Calculated properties

Task: estimate the r2SCAN result for magnesium cadmium telluride (MgCd₂Te₃) (P3̄m1).
Answer: density of states within about 0.2 eV of the Fermi energy 0.284 states/eV per atom

Q: What does PBEsol give for CaMgYZn intermetallic (P4mm)?
A: The ΔHf is -0.19 eV/atom.

Task: estimate the PBEsol result for FeNi₄ intermetallic (Immm).
Answer: magnetic moment per atom 1.02 μ_B/atom
Experimentally, Ni0.8Fe0.2 (alloy, Fm-3m) has a saturation moment per atom of 1 μB.

Task: estimate the r²SCAN+rVV10+SOC result for Al₃As₂GaSb₂ (P3m1).
Answer: ΔHf -0.33 eV/atom

Q: What does PBEsol+SOC give for Cs2NaFeCl6 double perovskite (Fm-3m) (+2.25% shear strain between [001] and [110])?
A: The largest local spin magnetic moment μ_spin is 3.864 μ_B and the magnitude of the largest atomic orbital magnetic moment is 0.034 μ_B.
Experiment gives unstrained Cs2NaFeCl6 (Fm-3m) an ordered moment of 3.4 μB (for Fe, 1.5 K, neutron powder diffraction).

Task: estimate the rigid-ion Morse (force field) result for nickel metasilicate (R3̄) (-0.75% uniaxial strain along [0001]).
Answer: strain-induced change in total energy 0.566 meV per atom and uniaxial normal stress (compression negative) -2.652 GPa

Task: estimate the PBEsol result for TiCuAl₄ intermetallic (I4/mmm).
Answer: elastic modulus C33 188.3 GPa, elastic modulus C44 57.68 GPa, ħω_p (directional average) 4.083 eV, ab-plane unscreened plasma frequency 3.652 eV, c-axis unscreened plasma energy 4.832 eV and bulk resistivity × MFP, directional mean 10.97 10⁻¹⁶ Ω m²

Q: What does r²SCAN+D4 give for CGSe (I4̄2m)?
A: The ⟨ε∞⟩ is 7.170 and the long-wavelength index of refraction (isotropic average) is 2.678.
In the lab, CuGaSe2 (I-42d) shows an electronic permittivity of 7.3 (298 K, from refractive index squared) and a refractive index of 2.97 (single crystal, at 810 nm, at 1.53 eV).